DFT results

At the DFT-r2SCAN level, LiMnO2 (P-1, triclinic) shows a net magnetic moment μ of 0.00 μB per atom.

At the PBE+D3(BJ) level, NbMoS3Se (P3m1) shows a volume of 18.5 Å3/atom.

According to DFT-PBEsol, wurtzite MgTe (+1.2% (0001) biaxial strain) has a static dielectric constant ε0 of 8.1. In experiments on unstrained MgTe (β, wurtzite, P63mc), the static permittivity is 6.1.

At the r²SCAN+D3(BJ) level, NbW3S8 (Cm, monoclinic) (under uniaxial strain of -1% in the [010] direction) shows a maximum distance from W to its first-shell neighbors of 2.417 angstrom and an average lateral strain of 0.178 %.

According to PBE+D3(BJ), ordered MoS0.5SeTe0.5 (Cm, monoclinic) (under uniaxial strain of +2.4% in the [001] direction) has a hole effective mass mh* harmonically averaged over directions of 0.956 m₀, an E_strained − E_unstrained of 5.765 meV atom⁻¹ and a uniaxial stress σ (positive in tension) of 3.864 GPa.

At the DFT-r2SCAN level, WMo2 (P-3m1) shows an a of 4.471 angstrom, a cell length c of 2.737 angstrom, a volumetric mass density of 13.16 g/cm^3, a nearest-neighbor distance averaged over all atoms of 2.735 angstrom, a minimum first-shell distance around Mo of 2.734 angstrom and a maximum distance from Mo to its first-shell neighbors of 2.740 angstrom.

At the r²SCAN+D3(BJ)-ATM level, LuSi2TaO8 (I-4m2, tetragonal) shows a ΔHf of -3.26 eV/atom.

At the DFT-PBEsol level, Sb2FeGaO6 (R3, rhombohedral) (-1% (0001) biaxial strain) shows an a of 5.499 angstrom, a cell length c of 14.02 angstrom, a volumetric mass density of 6.310 g/cm^3, a nearest-neighbor distance averaged over all atoms of 1.946 angstrom, a minimum first-shell distance around O of 1.909 angstrom and a maximum distance from O to its first-shell neighbors of 2.179 angstrom.

At the DFT-PBEsol level, ordered Sn0.5Ge0.5O2 (Cmmm, orthorhombic) shows a volume of 10.8 Å3/atom.

At the HSEsol level, a two-dimensional structure of ScSbSeTe2 (remark: doubtful) shows an electron affinity χ of 4.59 eV.

At the DFT-PBE level, ordered MgSn0.75Si0.25As2 (P3m1, trigonal) (remark: without LO-TO splitting) shows a highest phonon wavenumber at q = 0 (without LO–TO splitting) of 403 cm⁻¹.

According to PBE+D3(BJ), Hf3VS8 (P2/m, monoclinic) (under uniaxial strain of +2% in the [010] direction) has an a of 6.085 angstrom, a unit-cell edge length b of 3.591 angstrom, a cell length c of 11.32 angstrom, a volumetric mass density of 5.660 g/cm^3, a nearest-neighbor distance averaged over all atoms of 2.482 angstrom and a minimum first-shell distance around V of 2.417 angstrom.

According to MACE-MPA-0 (machine-learned potential), CrMnO3 (R-3, rhombohedral) has an elastic modulus C11 of 103.2 GPa, an elastic modulus C12 of 299.3 GPa, an elastic modulus C13 of 101.6 GPa, an elastic modulus C33 of 227.5 GPa and an elastic modulus C44 of -303.0 GPa.

At the LAK level, AlB3N4 (Imm2, orthorhombic) (remark: doubtful: it includes the strain energy of another functional's geometry) shows a ΔHf of -1.01 eV/atom.

According to Stillinger-Weber (force field), ordered Cd0.25Zn0.75S0.875Se0.125 (P3m1, trigonal) (-0.8% (0001) biaxial strain) has an E_strained − E_unstrained of 1.177 meV atom⁻¹ and an average in-plane stress (σxx + σyy)/2 (tensile > 0) of -1.097 GPa.

At the DFT (LDA) level, Ni3TlTe3 (P63/m, hexagonal) shows a volume of 20.6 Å3/atom.

According to DFT (LDA), PbSnO2 (P4mm) has a volume of 17.5 Å3/atom.

At the PET-MAD-S 1.6 (machine-learned potential) level, BaPbTi2O6 (Imm2) (-1.5% biaxial strain in the (001) plane, other dimensions held) shows an E_strained − E_unstrained of 6.453 meV atom⁻¹ and an average in-plane stress (σxx + σyy)/2 (tensile > 0) of -5.636 GPa.

According to HSE06@PBE, Li2Sn2O5 (Ccc2) (+0.5% uniaxial strain along [010]) has a calculated lowest direct bandgap of 3.570 eV.

According to HSEsol, KBi4O6I (P6/mmm, hexagonal) has a calculated lowest direct bandgap of 3.073 eV.

At the WC level, NiO (P42/mnm, tetragonal) shows a volume of 10.9 Å3/atom. As measured, NiO (Fm-3m) has a volume of 9.08 Å³/atom (diffraction).

At the DFT-PBE level, a two-dimensional structure of TiSnS2Se2 (remark: without LO-TO splitting) shows a highest phonon wavenumber at q = 0 (without LO–TO splitting) of 330 cm⁻¹.

According to DFT-PBEsol, AlGa2As3 (P3m1, trigonal) has a calculated electronic band gap of 0.72 eV.

According to DFT-PBEsol, WCrO4 (P-421m) (+3% biaxial strain in the (110) plane) has a net magnetic moment μ of 0.00 μB per atom.

At the PET-OMAD-S (machine-learned potential) level, SiGe7 (P3m1) (-1.5% uniaxial strain along [0001]) shows a volume of 22.2 Å3/atom.

At the DFT-PBEsol level, HfMoN2 (P-6m2) (at 9 GPa) shows a lowest zone-center optical phonon frequency (negative if imaginary) of 164.7 cm⁻¹.

At the DFT-r2SCAN level, HfTa3Si4 (Pm, monoclinic) shows a density of states N(E) averaged over approximately EF ± 0.2 eV of 0.454 states/eV per atom.

At the PBE+D3 level, a two-dimensional structure of ordered AlSe0.5S0.5 shows a calculated electronic band gap of 2.02 eV.

According to DFT (LDA), zinc-blende Si0.5Ge0.5 has a calculated lowest direct bandgap of 2.132 eV.

At the DFT-PBEsol level, Li2Co3NbO8 (R-3m, rhombohedral) shows a volume of 9.5 Å3/atom.

At the DFT (LDA) level, SnTiSe4 (P-3m1, trigonal) shows a lowest zone-center optical phonon frequency (negative if imaginary) of 31.38 cm⁻¹.

According to DFT-PBEsol, YSc2InN4 (P4mm, tetragonal) (under biaxial strain of -2.25% in the (001) plane, other dimensions fixed) has a lowest zone-center optical phonon frequency (negative if imaginary) of 111.8 cm⁻¹.